Simulation summary

La$_4$Sc (space group #139) | r2SCAN+SOC | average volume per atom: 34.4 Å³ per atom
H-phase Ti$_2$AlC | DFT-PBEsol | average volume per atom: 13.6 Å³ per atom
H$_3$InNF$_3$ (space group #39) | PBEsol+D3(BJ) | average volume per atom: 10.3 Å³ per atom
Zr$_4$NbGa$_3$ (space group #140) | DFT-r2SCAN | average volume per atom: 19.2 Å³ per atom
Ca$_3$NiAl$_3$Si$_2$ (space group #189) | r2SCAN+rVV10 | average volume per atom: 19.4 Å³ per atom
monoclinic wolframite-type CuWO4 (space group P2/c) | MACE-MPA-0 (machine-learned potential) (remark: not the ground state) | average volume per atom: 11.6 Å³ per atom [expt.: CuWO4 (P-1): volume 11.10 Å³/atom (diffraction)]
Ba2VO4 (space group Fmmm) | DFT-PBEsol | average volume per atom: 14.4 Å³ per atom
Fr$_3$K$_2$AgSbP (space group #160) | PET-MAD-S 1.6 (machine-learned potential) | average volume per atom: 39.4 Å³ per atom
BaTa2S6 (space group C2/m) | DFT-HSE06 | average volume per atom: 27.0 Å³ per atom
calcium nitride hydride (space group #227) | PET-OMAD-S (machine-learned potential) | average volume per atom: 15.5 Å³ per atom [expt.: volume 16.28 Å³/atom (293 K, diffraction)]
USb (space group Pm-3m) | MACE-MPA-0 (machine-learned potential) | average volume per atom: 25.9 Å³ per atom [expt.: USb (Fm-3m): volume 29.45 Å³/atom (diffraction)]
Mg2CoSn (space group P63/mmc) | DFT-r2SCAN | average volume per atom: 18.1 Å³ per atom
ZnAlGaSeTe$_3$ (space group #1) | PBEsol+D3(BJ) | average volume per atom: 26.9 Å³ per atom
CaZnSiGeN$_4$ (space group #82) | DFT-r2SCAN | average volume per atom: 11.9 Å³ per atom
Sc$_2$RhZn (space group #123) | DFT-PBEsol | average volume per atom: 17.2 Å³ per atom
ZrPtSi (space group #62) | DFT-PBEsol | average volume per atom: 16.1 Å³ per atom [expt.: volume 16.17 Å³/atom (295 K, diffraction)]
hexagonal RbMo3Se3 (space group P63/m) | DFT-PBEsol | average volume per atom: 23.8 Å³ per atom
triclinic Ag4B4TeSSe6 (space group P1) | PET-OMAD-S (machine-learned potential) | average volume per atom: 18.7 Å³ per atom
W$_6$Si$_3$CN$_2$ (space group #3) | PET-MAD-S 1.6 (machine-learned potential) | average volume per atom: 12.9 Å³ per atom
Zr$_3$RuLiZn (space group #139) | DFT-PBEsol | average volume per atom: 17.5 Å³ per atom
U$_3$FePt$_2$Ga$_3$ (space group #174) | DFT-r2SCAN (remark: doubtful) | average volume per atom: 18.7 Å³ per atom
Ca$_4$Pt$_3$ (space group #166) | MACE-MPA-0 (machine-learned potential) | average volume per atom: 24.2 Å³ per atom
Sr6SiGeN6 (space group R3) | MACE-MPA-0 (machine-learned potential) | average volume per atom: 18.7 Å³ per atom
LaCuZnGa$_2$ (space group #119) | r2SCAN+SOC | average volume per atom: 18.9 Å³ per atom